formula & space group & theory & volume [Å³ per atom] & expt. \\
\hline
A15 niobium-germanium & Pm$\bar{3}$n, No. 223 & PET-OMAD-S (machine-learned potential) & 16.7 & volume 17.25 Å³/atom (diffraction) \\